Computed values

Experiment gives FeS (P-62c) a volume of 15.10 Å³/atom (diffraction). According to vdW-DF2, hexagonal iron sulfide FeS (P6_3/mmc, no. 194) has a volume per atom of 14 Å³ per atom.
At the SCAN+rVV10 level, orthorhombic Ag3ClI2 (Imm2, no. 44) shows an electron band mass of 0.21 m_0.
At the MS-PBEl level, Cs2ScI5 (P4/mmm) (+1.5% uniaxial strain along [001]) shows a calculated Eg^dir of 2.492 eV.
According to r2SCAN+SOC, Ga2As2Se3Te3 (P2/m) (-0.5% uniaxial strain along [010]) has an average DOS within approximately ±0.2 eV of the Fermi level of 0.367 states/eV per atom.
Experimentally, CrPO4 (Imma) has a volume of 11.74 Å³/atom (diffraction). At the PBEsol level, beta-CrPO4 (Cmcm) (spins ferromagnetic) shows a volume per atom of 10 Å³ per atom.
According to r2SCAN, Re2Ir3Zn (P4/mmm) has an E_f of -0.2 eV per atom.
At the LDA level, Na2TeF6 (P-31m) (P-31m order with 33% unlike pairs) shows a calculated energy band gap of 2.3 eV.
According to PBEsol, tetragonal intermetallic PtSn2 (I4/mcm, no. 140) has an average DOS within approximately ±0.2 eV of the Fermi level of 0.466 states/eV per atom.